[rVV10] tetragonal CsO2 (space group I4/mmm): average volume per atom = 23 A^3/atom; vs measured: volume = 24.55 Å³/atom (diffraction)
[RPBE] Ga4SnS7 (space group Pc): heat of formation = -0.6 eV/atom